DFT results

Task: estimate the HSE06@PBE result for a sheet of BiSbSeTe2 (space group C2/m) (2 layers).
Answer: computed bandgap 0.66 eV

Q: What does DFT-PBEsol give for the (11-20) facet of trigonal Cd2BaCTe (space group P3m1, trigonal) (t_film = 8.8 Å)?
A: The computed bandgap is 0.65 eV.

Task: estimate the DFT-PBEsol result for the (110) facet of cubic NbO (niobium monoxide) (space group Pm-3m, cubic) (t_film = 13.8 Å).
Answer: computed bandgap 0.00 eV
As measured, bulk NbO (Pm-3m) has a band gap of 0 eV (a metal, no gap).

Q: What does DFT-PBE give for a 2D sheet of monoclinic MoCoS2Se2 (space group Cm, monoclinic) (2L)?
A: The computed bandgap is 0.00 eV.

Task: estimate the DFT-PBEsol result for trigonal indium gallium nitride In5GaN6 (space group P31m, trigonal).
Answer: computed bandgap 0.00 eV

Q: What does HSE06@PBE give for the (11-20) facet of hexagonal cadmium sulphide (t_film = 6.3 Å)?
A: The computed bandgap is 2.86 eV.
Measurements on bulk CdS (P63mc) find a band gap of 2.5 eV.

Task: estimate the HSE06@PBE result for a slab cut parallel to the (10-10) plane of AlAs (aluminum arsenide) (about 14 Å thick, with antimony in place of the outermost arsenic).
Answer: computed bandgap 1.26 eV

Task: estimate the DFT-PBE result for a 2D sheet of tetragonal tungsten vanadium molybdenum oxide WV2MoO10 (space group P-4, tetragonal) (1 ML).
Answer: computed bandgap 0.29 eV

Task: estimate the optB86b-vdW result for a 2D sheet of monoclinic YCl3 (yttrium(III) chloride) (space group C2/m, monoclinic) (1 ML).
Answer: computed bandgap 4.96 eV

Q: What does PBE0@PBE give for the (100) facet of orthorhombic In2SeS (space group Pmn21, orthorhombic) (t_film = 4.1 Å)?
A: The computed bandgap is 2.48 eV.

Task: estimate the PBE0@PBE result for the (11-20) facet of LiNbO3-type lithium tantalate (t_film = 5.2 Å).
Answer: computed bandgap 6.31 eV
When bulk LiTaO3 (R3c) is measured, the band gap is 4.8 eV.

Q: What does PBEsol+D3(BJ) give for a 2D sheet of rhombohedral Sb2Te3 (antimony(III) telluride) (space group R-3m, rhombohedral) (1 ML)?
A: The computed bandgap is 0.71 eV.
Experimentally, bulk Sb2Te3 (R-3m) has a band gap of 0.3 eV (300 K).

Task: estimate the RPBE result for the (11-20) facet of rhombohedral Mg2AsCl (space group R3m, rhombohedral) (t_film = 6.5 Å).
Answer: computed bandgap 0.71 eV

Q: What does hybrid DFT (HSE06) give for the (11-20) facet of trigonal scandium copper sulfide ScCuS2 (space group P3m1, trigonal) (t_film = 3.8 Å)?
A: The computed bandgap is 2.77 eV.
When bulk ScCuS2 (P3m1) is measured, the band gap is 2.05 eV (powder, diffuse reflection spectroscopy).

Q: What does PBE+D3 give for a 2D sheet of monoclinic indium gallium selenide InGa3Se4 (space group Cm, monoclinic) (2L)?
A: The computed bandgap is 1.24 eV.

Task: estimate the DFT-PBE result for the (110) facet of GaAs (gallium(III) arsenide) (t_film = 12.2 Å).
Answer: computed bandgap 0.86 eV
When bulk GaAs (F-43m) is measured, the band gap is 1.43 eV (bulk).